{"formula": "Ba5Te2O11", "sg": "Immm", "case": "interstitial H", "xc": "the study of a defect (r2SCAN+rVV10, against HSE06's band edges, with one trapped carrier's self-interaction removed)", "mid-gap defect formation energy in the most favourable chemical-potential limit [eV]": 0.28}
{"formula": "HfO2: the (−111) surface of monoclinic HfO2 with 1 C, 1 O and 2 H added, structure 26279b", "xc": "Our DFT code (PBEsol)", "energy relative to the initial configuration [eV]": -3.58}
{"formula": "cubic BaSnO3", "sg": "Pm-3m", "lab value": "band gap = 3.15 eV (powder, diffuse reflectance)", "xc": "r2SCAN+rVV10", "calculated bandgap [eV]": 1.7}
{"formula": "Cs-Cd compound CsCd", "sg": "R-3m, #166", "xc": "r2SCAN+rVV10", "average volume per atom [A^3/atom]": 56}
{"formula": "Ca-La-Pd-Ga compound CaLaPdGa", "sg": "Amm2, #38", "xc": "DFT (r2SCAN)", "average volume per atom [A^3/atom]": 26}
{"formula": "Li2TiF6 (lithium titanium fluoride)", "sg": "I4/mmm, #139", "xc": "r2SCAN+rVV10", "mass density [g/cc]": 2.44, "energy above the lowest-energy combination of other phases [meV per atom]": 222, "cohesive energy per atom [eV per atom]": 4.82}
{"formula": "TaP2 (tantalum phosphide)", "sg": "C2/m, #12", "case": "(20-1) facet", "xc": "DFT (r2SCAN)", "surface energy [J/m2]": 1.6}
{"formula": "Ge with 5% Si, doped with 10^19.9 cm⁻³ Ga, grown at 850 °C", "xc": "HSE (25% exact exchange in Si, 33% in Ge) defect energies with mass action", "remark": "an upper limit", "log10 of the compensating charge density in e/cm³": 12}
{"formula": "BrSi–Si(NH2) dimer structure (ε = +2%)", "xc": "VASP (PBE, half hole)", "nitrogen 1s binding-energy shift ΔE_B [eV]": -0.51}
{"formula": "ballistically displaced Cd in GaAs subjected to −2.5% strain", "xc": "PBEsol Born-Oppenheimer dynamics", "threshold energy for atomic displacement [eV]": 6.87}
{"formula": "2H-C layer 10 µm thick doped at 5×10¹⁵ cm⁻³", "xc": "DFT (PBEsol)", "ΔE vs. binaries [meV per atom]": 22.8}
{"formula": "Cu film grown at 365 K and 0.5 ML/s on the Pd(100) substrate strained by −2%", "xc": "PBE hop and exchange barriers with kinetic Monte Carlo", "atoms embedded in the seed layer by exchange [%]": 0.0}